MnKSb [P4/nmm]
functional: PBEsol
hole mass (harmonic mean over directions): 0.662 m_e
largest spin moment on one atom: 3.729 μB
magnetocrystalline anisotropy (positive for an easy axis): 0.152 meV/atom
magnetocrystalline anisotropy per volume (positive for an easy axis): 0.881 MJ/m³
orbital moment of the most magnetic element: 0.046 μB
experiment: ordered moment = 4 μB (for Mn, 11 K, neutron powder diffraction)

ordered Cd0.375Hg0.125Zn0.5Se [R3m]
functional: r2SCAN
hole mass (harmonic mean over directions): 0.301 m_e

C4H8N3O4P [P1], at 4.5 gigapascals
functional: r2SCAN+D3(BJ)
remark: doubtful
hole mass (harmonic mean over directions): 3.208 m_e

Mg2Cd4SeTe5 [Cm]
functional: LDA
hole mass (harmonic mean over directions): 0.221 m_e

Rb2GeBr2I2 [I4/mmm], biaxially strained by -1% in the (001) plane
functional: r2SCAN
hole mass (harmonic mean over directions): 0.153 m_e
energy relative to the unstrained cell: 1.222 meV/atom
mean in-plane stress, positive in tension: -0.481 GPa

NiSrO3 [P6_3mc], biaxially strained by -0.75% in the (11-20) plane
functional: PBEsol
remark: doubtful
hole mass (harmonic mean over directions): 3.700 m_e

Sn4HfSe10 [P-3m1], biaxially strained by -1% in the (0001) plane
functional: r2SCAN+D3(BJ)
hole mass (harmonic mean over directions): 0.309 m_e
energy relative to the unstrained cell: 2.363 meV/atom
mean in-plane stress, positive in tension: -1.427 GPa

CH4 [I-43m], at 0.5 GPa
functional: vdW-DF
remark: doubtful
hole mass (harmonic mean over directions): 2.165 m_e

Sc3Y2Al2N7 [R3m]
functional: r2SCAN+D3(BJ)-ATM
hole mass (harmonic mean over directions): 0.452 m_e

SnIn4Se4 [Pa-3]
functional: r2SCAN
hole mass (harmonic mean over directions): 0.366 m_e

LiNb13O33 [C2/m]
functional: r2SCAN
hole mass (harmonic mean over directions): 7.941 m_e

InSiO3 [P-31m]
functional: LDA
hole mass (harmonic mean over directions): 1.009 m_e

C4H2N4S4 [C2/c], at 3 gigapascals
functional: HSE06+D3
remark: doubtful
hole mass (harmonic mean over directions): 3.107 m_e

ordered Ba1.5Ca0.5HfSe4 [P-3m1]
functional: LDA
hole mass (harmonic mean over directions): 0.750 m_e

Zr2HfS6 [C2/m]
functional: GLLB-SC
hole mass (harmonic mean over directions): 0.875 m_e

V2HgZnO7 [C2], C2 atomic arrangement with 33% mixed pairs
functional: MVS
hole mass (harmonic mean over directions): 2.247 m_e

PtLi2Cl6 [Fm-3m]
functional: r2SCAN
hole mass (harmonic mean over directions): 2.100 m_e

NaHSe [P2_1/m], sheared by +0.75% between the [001] and [010] axes
functional: TASK
remark: doubtful
hole mass (harmonic mean over directions): 0.986 m_e

C26H16O2 [P21/c], +3% biaxial strain in the (010) plane
functional: rVV10
hole mass (harmonic mean over directions): 2.043 m_e
energy relative to the unstrained cell: 0.864 meV/atom
mean in-plane stress, positive in tension: 0.435 GPa

Ba4PBiS [I4mm]
functional: r2SCAN
hole mass (harmonic mean over directions): 0.712 m_e

InGaAlTe3 [Cm], +1.6% biaxial strain in the (001) plane
functional: r2SCAN+D3(BJ)
hole mass (harmonic mean over directions): 0.714 m_e
energy relative to the unstrained cell: 2.624 meV/atom
mean in-plane stress, positive in tension: 0.797 GPa

C3H6N10O3 [P1], at 8 GPa
functional: mBEEF
hole mass (harmonic mean over directions): 1.894 m_e

ordered Ba0.25Sr0.75ZrO3 [P-42m], biaxially strained by +1% in the (001) plane
functional: r2SCAN
remark: doubtful
hole mass (harmonic mean over directions): 2.674 m_e

MgZn3S4 [P3m1]
functional: LDA+U
hole mass (harmonic mean over directions): 0.467 m_e

Be8CoIrAl2 [P-4m2]
functional: r2SCAN
hole mass (harmonic mean over directions): 0.298 m_e
median energy of the optical transitions: 2.984 eV

GaSb2Se [C2/m]
functional: r2SCAN
hole mass (harmonic mean over directions): 0.443 m_e

MoLi2S4 [I-42m]
functional: r2SCAN+rVV10
hole mass (harmonic mean over directions): 1.419 m_e

ordered GeSe0.5Te0.5, freestanding sheet
functional: r2SCAN
hole mass (harmonic mean over directions): 0.105 m_e

Ga2Si2O7 [C2/m], -1.2% [001] uniaxial strain
functional: TASK
hole mass (harmonic mean over directions): 1.751 m_e

ZnKAs [P6_3/mmc], constrained to the RbZnAs lattice
functional: r2SCAN
hole mass (harmonic mean over directions): 0.114 m_e

Be2SrNa2F8 [R-3m], sheared by +2.4% between the [11-20] and [1-100] axes
functional: HSE06
remark: doubtful
hole mass (harmonic mean over directions): 5.017 m_e

ordered Ge1.5Si1.5N4 [C2], constrained to the Sn3Si3N8 lattice
functional: TASK
remark: doubtful
hole mass (harmonic mean over directions): 1.467 m_e